Calculated properties

Calculations on Mn2FeNi (P4mm) (+4.5% uniaxial strain along [100]) with SevenNet-l3i5 (machine-learned potential) yield a volume per atom of 11.0 Å3/atom.
Calculations on SnGeSb8Te14 (P2/m) with rev-vdW-DF2 yield a volume per atom of 32.0 Å3/atom.
Calculations on AlGaO3 (R3c) (+3.6% biaxial strain in the (0001) plane, other dimensions held) with PBE0 yield a calculated electronic band gap of 5.91 eV. As measured, AlGaO3 (alloy, R-3c) has a band gap of 6.45 eV (film, XPS energy-loss onset).
Calculations on WTaSi4 (Cmmm) with DFT-PBE yield a heat of formation of -0.37 eV/atom.
Calculations on HfZr2Ti2N5 (I4/mmm) (-1.2% biaxial strain in the (110) plane) with SevenNet-0 (machine-learned potential) yield a volume per atom of 11.0 Å3/atom.
With rSCAN, we obtain for SrLi4CTe (R3m) a volume per atom of 18.2 Å3/atom.
With LAK, we obtain for Co8Ge5Si3 (R3) (at 9 GPa) a density of states within about 0.4 eV of the Fermi energy of 0.378 states/eV per atom.
With PET-OMat-S (machine-learned potential), we obtain for a sheet of WMoS2Te2 (remark: without LO-TO splitting) a maximum zone-center phonon frequency (no LO-TO splitting) of 408 cm-1.
With DFT-PBE, we obtain for MnSb2FeO6 (R3) a net magnetic moment μ of 0.10 μB/atom.
Calculations on CsPbBrCl2 perovskite (P4/mmm) (-2% biaxial strain in the (100) plane) with DFT-r2SCAN yield a volume per atom of 37.0 Å3/atom.
Calculations on CsTlSnF6 (P3m1) with DFT-PBEsol (remark: doubtful) yield a reciprocal of the direction-averaged inverse hole effective mass of 2.976 m_e.
Calculations on TiPt (Pm-3m) (on the lattice of TiFe) with DFT-PBE yield a mean NN distance of 2.555 Å and a mean bond length between the Pt site and its 8 nearest neighbours of 2.555 Å.